Simulation summary

Within PET-OMat-S (machine-learned potential), Heusler GaCo2Fe (-0.8% equibiaxial strain in (001)) is found to have a volume of 12 Å³/atom. When unstrained GaCo2Fe (Fm-3m) is measured, the volume is 11.80 Å³/atom (diffraction). Within r2SCAN+D3(BJ), C4H5Cl3O3 (P-1, triclinic) (under 6 GPa) is found to have a volume of 10 Å³/atom.